Computed values

- trigonal Cu2InAlO4 (P-3m1), uniaxial strain ε = -1.5% along [0001]: DFT-PBE atomic volume 12.2 Å^3/atom
- Pb2SnTiO6 (P4/mmm): DFT-PBE atomic volume 13.4 Å^3/atom
- Ba2ZrSnO6 (Fm-3m): revTPSS atomic volume 14.6 Å^3/atom
- cubic titanium(IV) oxide (Fm-3m): vdW-DF-cx atomic volume 9.2 Å^3/atom; vs measured: TiO2 (P42/mnm): volume = 10.39 Å³/atom (diffraction)
- orthorhombic barium nickel tetrafluoride (BaNiF4) (Cmc2_1): PET-OMat-S (machine-learned potential) atomic volume 15.3 Å^3/atom; vs measured: volume = 14.59 Å³/atom (296 K, diffraction)
- rhombohedral CuSnF6 (R-3), uniaxial strain ε = +1% along [0001]: PET-OMat-S (machine-learned potential) atomic volume 14.0 Å^3/atom; vs measured: unstrained CuSnF6 (R-3): volume = 13.12 Å³/atom (diffraction)
- cubic cesium hexaiodozirconate (Cs2ZrI6) (Fm-3m), (001) plane strained biaxially by +1.6%: DFT (LDA) atomic volume 40.4 Å^3/atom
- monoclinic TiVWGe6 (P2), uniaxial strain ε = -2.4% along [010]: DFT-PBE atomic volume 15.2 Å^3/atom
- tetragonal Nb2RuCu (P4/mmm): DFT-PBEsol atomic volume 15.1 Å^3/atom
- rhombohedral Sc2GaAl2N5 (R-3m): DFT-PBEsol atomic volume 9.7 Å^3/atom
- Ni2InSb (P21), at 4 GPa: DFT (LDA) atomic volume 15.2 Å^3/atom
- monoclinic ordered CdS0.75Se0.25 (Cm): DFT-PBE atomic volume 27.0 Å^3/atom
- tetragonal ordered HgSe0.5Te0.5 (P-4m2): PBE+D3 atomic volume 32.2 Å^3/atom
- TiSi2O6 (C222): PET-OMat-S+D3(BJ) (machine-learned potential) atomic volume 15.8 Å^3/atom
- RuCo4Ni2 (Cm), +0.8% biaxial strain in the (010) plane: PET-OMat-S (machine-learned potential) atomic volume 11.5 Å^3/atom
- 1T-SnSSe, (0001) plane strained biaxially by +1.6%: PBE+D3(BJ) atomic volume 24.4 Å^3/atom